{"formula": "C8H12MgN2O8", "sg": "P21/c", "case": "(001) surface, ending in half a plane of O over H, 2 H, O, C, CHO, CH2N, MgC2O2, CH2N, CHO, C, O, 2 H, H, 2 O and H, from the bulk band edges", "xc": "r²SCAN+rVV10", "E_vac − E_VBM [eV]": 7.13}
{"formula": "ordered Mg₀.₅Zn₀.₅O", "sg": "No. 122", "case": "(110) slab, top layer MgZnO₂, then MgZnO₂, from the bulk band edges", "xc": "HSE06", "E_vac − E_VBM [eV]": 6.82}
{"formula": "Ba₂Al₆O₁₁", "sg": "No. 58", "case": "(010) slab, top layer 2 Al, then O, from the bulk band edges", "xc": "HSE06", "E_vac − E_VBM [eV]": 7.49}
{"formula": "full-Heusler Fe₂NbAl", "case": "(100) slab, top layer half a layer of Fe, then NbAl, from the bulk band edges", "xc": "HSE06", "E_vac − E_VBM [eV]": 4.22}
{"formula": "BaYAuTeSe₂", "sg": "No. 63", "case": "(001) slab, top layer half a layer of BaAuTe, then Se, from the bulk band edges", "xc": "r²SCAN+rVV10", "E_vac − E_VBM [eV]": 4.92}
{"formula": "MnMoTeO₆", "sg": "No. 18", "case": "(013) slab, top layer half a layer of O, then half a layer of Te, O (out of MnO₂), half a layer of O, Mo, half a layer of O, half a layer of O, half a layer of O, MnO (out of MnO₂), half a layer of Te, MnO₂, half a layer of O and Mo, from the bulk band edges", "xc": "r²SCAN+U+rVV10", "E_vac − E_VBM [eV]": 6.15}
{"formula": "copper(I) thiocyanate", "sg": "No. 186", "case": "(21-30) slab, top layer CuSCN, then CuSCN, from the bulk band edges", "xc": "r2SCAN", "E_vac − E_VBM [eV]": 4.89, "measured": "CuSCN (P63mc): ionisation energy = 5.67 eV (film, UPS)"}
{"formula": "lanthanum disilicate", "sg": "No. 12", "case": "(110) slab, top layer 2 O, then La, from the bulk band edges", "xc": "HSE06", "E_vac − E_VBM [eV]": 6.76}
{"formula": "C₁₁H₁₈CdO₁₀", "sg": "No. 2", "case": "(100) slab, top layer O (out of H₂O), then H (out of CH₂), H (out of HO), CO₂ (out of CHO₂), H (out of CHO₂), O (out of HO), CH (out of CH₂), 2 H (out of H₂O) and 2 C, from the bulk band edges", "xc": "r²SCAN+rVV10", "E_vac − E_VBM [eV]": 6.06}
{"formula": "CuNbO₃", "sg": "No. 12", "case": "(110) slab, top layer O, then O and NbO, from the bulk band edges", "xc": "HSE06", "E_vac − E_VBM [eV]": 7.04}
{"formula": "Ba₃Al₂Se₆", "sg": "No. 15", "case": "(11-1) slab, top layer Se, then Ba, from the bulk band edges", "xc": "HSE06", "E_vac − E_VBM [eV]": 5.38}
{"formula": "SrLaAgTe3", "sg": "Cmcm", "case": "(010) surface, ending in Sr over 2 Te, from the bulk band edges", "xc": "HSE06", "E_vac − E_VBM [eV]": 4.01}